Simulation summary

At the DFT (PBEsol) level, Al3 Cr1 Mg2 S8 [R-3m] shows a largest spin moment on one atom of 2.662 μB. According to r2SCAN meta-GGA, rhenium on the tin site in LN-type zinc metastannate (1/8 substitution) (remark: doubtful) has a largest spin moment on one atom of 1.752 μB. At the BEEF-vdW level, potassium manganese trichloride [P4/mbm] (remark: not the ground state) shows a largest spin moment on one atom of 4.514 μB. When KMnCl3 (orthorhombic, Pnma) is measured, the ordered moment is 3.78 μB (for Mn, 1.4 K). At the HSEsol level, Ba4 O10 Ru3 [Cmce] shows a largest spin moment on one atom of 1.209 μB. Measurements on it find an ordered moment of 1 μB (for Ru, roughly, the largest, on the Ru at the trimers' ends). At the HSE06 hybrid DFT level, Ir1 Li2 Mg1 O4 [P2/m] shows a largest spin moment on one atom of 0.692 μB. At the r2SCAN+D3(BJ)-ATM level, MgVO3 [Cmcm] shows a largest spin moment on one atom of 0.779 μB. At the HSE06 hybrid DFT level, Fe5 O8(100) [C2/m] (4.8 Å thick film) shows a largest spin moment on one atom of 3.825 μB. At the LDA+U level, zircon-type gadolinium orthovanadate shows a largest spin moment on one atom of 6.859 μB. At the r2SCAN meta-GGA level, Cu3 Ni1(11-20) [R-3m] (3.7 Å thick film) shows a largest spin moment on one atom of 0.734 μB. According to DFT (PBEsol), a neutral O vacancy (site 3 of 6) in HfTi2O6 [P1] (36-atom cell) has a largest spin moment on one atom of 0.354 μB. At the vdW-DF-C09 level, F6 Li1 Os1 [R-3] (remark: doubtful: it relaxed to a cell whose proportions differ from the given one's by over 8%) shows a largest spin moment on one atom of 1.960 μB. According to DFT (PBEsol), Ag1 Mn1 Na1 Te2 [P3m1] (remark: not the ground state) has a largest spin moment on one atom of 4.311 μB. At the HSE06 hybrid DFT level, Mo_{Ta} in 1:2 ordered perovskite barium magnesium tantalum oxide (substituted fraction x = 1/6) (remark: doubtful: differences from other cells or methods may come from unequal k-meshes, smearings or other settings) shows a largest spin moment on one atom of 0.561 μB. At the r2SCAN meta-GGA level, K2Pd2CoS4 [Fmmm] shows a largest spin moment on one atom of 1.084 μB. At the AM05 level, spinel nickel orthogermanate shows a largest spin moment on one atom of 1.529 μB. Experimentally, it has an ordered moment of 2.2 μB (cubic, for Ni, 4.2 K). At the HSE06 hybrid DFT level, Nb1 O4 V1(001) [P2/c] (10.0 Å thick film) shows a largest spin moment on one atom of 1.625 μB.